{"compound": "B1 LaN", "method": "r2SCAN+rVV10", "volume [Å³/atom]": 18, "observed": "volume 18.30 Å³/atom (diffraction)"}
{"compound": "Ru4Ge3Pb", "space_group": "R3", "method": "DFT-PBEsol", "volume [Å³/atom]": 15}
{"compound": "Ti3VSi4", "space_group": "Pmmm", "system": "+1.5% biaxial strain in the (010) plane", "method": "DFT-PBE", "volume [Å³/atom]": 14}
{"compound": "AlCu", "space_group": "R-3m", "system": "+2.4% uniaxial strain along [0001]", "method": "EAM (force field)", "volume [Å³/atom]": 13, "observed": "unstrained AlCu (C2/m): volume 14.03 Å³/atom (diffraction)"}
{"compound": "KCuCl3", "space_group": "Pm-3m", "method": "optB88-vdW", "volume [Å³/atom]": 23, "observed": "KCuCl3 (P21/c): volume 24.06 Å³/atom (diffraction)"}
{"compound": "Ga8P7As", "space_group": "Cm", "method": "DFT-PBEsol", "volume [Å³/atom]": 20}
{"compound": "Nb5B6", "space_group": "Cmmm", "method": "DFT-PBEsol", "volume [Å³/atom]": 11}
{"compound": "SiC4", "space_group": "R3m", "system": "+1% equibiaxial strain in (0001)", "method": "MACE-MPA-0 (machine-learned potential)", "volume [Å³/atom]": 8}
{"compound": "elpasolite Cs2LiLaCl6", "system": "at a pressure of 3 GPa", "method": "DFT-PBE", "volume [Å³/atom]": 28}
{"compound": "rock-salt SnSe", "space_group": "Fm-3m", "method": "DFT-r2SCAN", "volume [Å³/atom]": 27, "observed": "volume 27.27 Å³/atom (diffraction)"}
{"compound": "HfZrSe4", "space_group": "P21/m", "system": "-1% [100] uniaxial strain", "method": "SevenNet-l3i5 (machine-learned potential)", "volume [Å³/atom]": 23}
{"compound": "CdGePAs", "space_group": "R3m", "method": "DFT-r2SCAN", "volume [Å³/atom]": 25}
{"compound": "In2SbAs", "space_group": "P-4m2", "system": "at a pressure of 2 GPa", "method": "PBEsol+D3(BJ)", "volume [Å³/atom]": 30}
{"compound": "CoAu2Cu", "space_group": "C2/m", "method": "PET-OMat-S (machine-learned potential)", "volume [Å³/atom]": 15}
{"compound": "InGa2AlAs4", "space_group": "Cm", "method": "DFT (LDA)", "volume [Å³/atom]": 24}
{"compound": "PdTeSe", "space_group": "P21/c", "method": "SevenNet-0 (machine-learned potential)", "remark": "doubtful: this method may have relaxed the cell to another structure than the given one", "volume [Å³/atom]": 23}
{"compound": "Cr3Ge", "space_group": "Pm-3m", "method": "DFT-r2SCAN", "volume [Å³/atom]": 12}
{"compound": "PrFe9As4", "space_group": "I4/mcm", "method": "DFT-PBE", "volume [Å³/atom]": 14}
{"compound": "TiCu3Al8", "space_group": "C222", "method": "EAM (force field)", "remark": "doubtful: it relaxed to a cell whose proportions differ from the given one's by over 8%", "volume [Å³/atom]": 17}
{"compound": "Li6CdO4", "space_group": "P42/nmc", "method": "PBEsol+U", "volume [Å³/atom]": 10}
{"compound": "In5Sc3N8", "space_group": "Cmm2", "system": "-0.75% equibiaxial strain in (010)", "method": "CHGNet 0.3.0+D3(BJ) (machine-learned potential)", "volume [Å³/atom]": 15}
{"compound": "Cd2SeTe", "space_group": "P-4m2", "method": "bond-order (force field)", "volume [Å³/atom]": 31}
{"compound": "AlBN2", "space_group": "P3m1", "method": "DFT-PBE", "volume [Å³/atom]": 8}
{"compound": "In2Ga3As5", "space_group": "Imm2", "system": "-2.4% equibiaxial strain in (001)", "method": "DFT (LDA)", "volume [Å³/atom]": 24}